DFT results

Mn$_4$ThCa$_2$Ge$_4$ (I4/mmm, no. 139); DFT-r2SCAN; atomic volume 20.1 Å³ per atom
ThBaAs$_2$ (P6$_3$/mmc, no. 194); r2SCAN+rVV10; atomic volume 31.5 Å³ per atom
CoW$_2$P$_2$ (P$\bar{4}$m2, no. 115); DFT-r2SCAN; atomic volume 13.5 Å³ per atom
full-Heusler GaNbFe$_2$; DFT-r2SCAN; atomic volume 13.5 Å³ per atom
Ni$_2$VSb$_2$ (I$\bar{4}$2d, no. 122); r2SCAN+rVV10; atomic volume 18.7 Å³ per atom
Li3La3W2O12 (P1); DFT-r2SCAN; atomic volume 12.3 Å³ per atom
manganese oxyhydroxide (Pna2$_1$, no. 33); r2SCAN+rVV10; atomic volume 8.1 Å³ per atom; vs experiment: MnO(OH) (Pnma): volume 8.72 Å³/atom (diffraction)
PtRb$_6$S$_2$ (Immm, no. 71); r2SCAN+rVV10; atomic volume 38.4 Å³ per atom